Simulation summary

Within r²SCAN, Ga9Al7O24 (space group P1) is found to have a V/N of 9.7 A^3/atom.
CsS₃ (space group P-1, no. 2) was studied in r2SCAN+rVV10, where its V/N equals 30.1 A^3/atom. Experimentally, it has a volume of 30.64 Å³/atom (diffraction).
Within r²SCAN, W₃ReGeAs₅ (space group Cm, no. 8) is found to have a V/N of 17.3 A^3/atom.
Within r²SCAN, EuRu₂As₂ (space group I4/mmm, no. 139) is found to have a V/N of 18.8 A^3/atom.